Computed values

crystal	space group	system	functional	remark	result	measured
Ba2PI	#166	-	r²SCAN+rVV10	-	formation energy -1.7 eV/atom	-
Mg2MnNi2Cu	#63	-	r²SCAN	-	magnetic moment 0.7 μB/atom	-
Sm3Ru2GaGe2	Cmcm	(010) surface	RPBE	-	adsorption energy of N by RPBE -0.80 eV	-
Ba6Sn5O16	#139	-	r²SCAN	-	density 7.00 g/cm³; energy above competing phases 0 meV/atom; cohesive energy 5.24 eV/atom	-
KLaIn2Pb2	#139	-	r²SCAN+rVV10	-	magnetic moment 0.0 μB/atom	-
(10-14) Ti3Mo2Tc2 surface	#166	-	r²SCAN	-	surface energy 2.9 J/m2	-
Sc6Sn2O	#164	-	r²SCAN	-	density 4.84 g/cm³; energy above competing phases 6 meV/atom; cohesive energy 4.89 eV/atom; states at Fermi level 0.56 per eV per atom	-
Lu3Pd5	Cmcm	-	r²SCAN+rVV10	-	density 12.03 g/cm³; energy above competing phases -18 meV/atom; cohesive energy 5.47 eV/atom; states at Fermi level 0.31 per eV per atom	-
AgIn7Ge7O24(SO4)	#1	(01-2) surface plane	r²SCAN	-	surface energy 0.9 J/m2	-
orthorhombic cupric telluride	-	-	r²SCAN+D4	-	volume 23 Å³/atom	volume = 22.45 Å³/atom (diffraction)
(30-32) KXe34F surface	#187	-	r²SCAN+rVV10	perhaps lowered by a distortion	surface energy 0.0 J/m2	-
Mg3Al2Ge3P8	#81	-	HSE	-	calculated least direct gap 2.08 eV; calculated band gap with spin-orbit coupling 2.05 eV	-
nickel	#223	-	PBEsol, harmonic	-	lowest optical phonon at Γ (negative if imaginary) by PBEsol 84 cm⁻¹; highest phonon at Γ without the LO shift by PBEsol 410 cm⁻¹; lowest phonon among the waves that double the cell (negative if imaginary) by PBEsol -32 cm⁻¹; most imaginary phonon (negative, or 0 if there is none) by PBEsol -32 cm⁻¹; top of the phonon spectrum by PBEsol 411 cm⁻¹	-
CaMo2As2	#187	-	HSE	-	calculated band gap 0.0 eV	-
Sr5Ti4O11(O2)2	#12	-	r²SCAN+U	-	density 4.87 g/cm³; energy above competing phases 42 meV/atom	-
NaCuReCl6	#4	-	r²SCAN+rVV10	-	bulk modulus 23 GPa	-
Ru4Ge3	#220	-	r²SCAN	-	magnetic moment 0.2 μB/atom	-
K2MgSn	#11	-	r²SCAN	-	density 2.47 g/cm³; energy above competing phases -35 meV/atom; cohesive energy 1.91 eV/atom	-
trizinc dinitride	#186	-	r²SCAN	-	formation energy 0.0 eV/atom	Zn3N2 (cubic, Ia-3): formation enthalpy = -23 kJ/mol
BaTa7Ru4	P4/nmm	-	r²SCAN	-	volume 20 Å³/atom	-
ScTi3Ni12	#187	-	r²SCAN	-	formation energy -0.4 eV/atom	-
Pd33Se4	#38	-	r²SCAN+rVV10	the magnetic order is undecided	magnetic moment 0.2 μB/atom	-
CsLaO2	#194	-	r²SCAN+rVV10	-	calculated band gap 3.3 eV	-
La5Ni11	#160	-	r²SCAN	-	energy above competing phases 29 meV/atom; states at Fermi level 0.60 per eV per atom	-
Cs2Ba4CuZn4Ge4Si25	#82	compare: mixture	GGA-PBEsol	-	volume in PBEsol 21.19 Å³ per atom; formation energy in PBEsol -0.215 eV per atom	-
Li2CaTiO4	#121	neutral V_O center	r²SCAN+U	-	change of the net moment by a vacancy 0.00 μB	-
(101) L10 PtZn surface	-	-	learned potential, on a structure that it relaxed and DFT didn't	-	adsorption energy of H by a learned potential, on a structure that it relaxed and DFT didn't -0.42 eV; adsorption energy of S by a learned potential, on a structure that it relaxed and DFT didn't -1.06 eV; adsorption energy of H less that of S by a learned potential, on a structure that it relaxed and DFT didn't 0.63 eV	-
(010) Cu2NiSn surface	#31	-	the study of adsorption in HSE06 (starting from r²SCAN's structures)	-	adsorption energy of H by HSE06 -0.43 eV	-
(0001) Hf3Pb2C2 surface	#164	-	r²SCAN	-	adsorption energy of whole H2O in r2SCAN -0.09 eV	-
CuAu2TaTe4	#111	-	r²SCAN+rVV10	-	volume 28 Å³/atom	-
Li2Ni23O24	#10	-	r²SCAN+U	-	calculated band gap 3.3 eV	-
KTi2W5Bi	#129	-	r²SCAN+rVV10	-	density 11.33 g/cm³; energy above competing phases 85 meV/atom; cohesive energy 6.25 eV/atom; states at Fermi level 0.58 per eV per atom	-